Simulation summary

In the lab, NaSbS2 (alloy, Fm-3m) shows a smallest direct gap of 2.0 eV (film, optical absorption). When monoclinic sodium antimony disulfide (C2/c) (started as P-1) is calculated with PBEsol+D3(BJ), the computed direct gap E_g,dir is 0.906 eV. We ran r2SCAN meta-GGA on Ga2AlN3 (P3m1) and found that its mean atomic volume is 11.1 Å³/atom. When C12H16HgN2S8 (C2/m) is calculated with r2SCAN+D3(BJ), the electron band mass is 1.56 mₑ. We ran r2SCAN meta-GGA on barium aluminum tantalate (Fm-3m) and found that its mean atomic volume is 12.7 Å³/atom.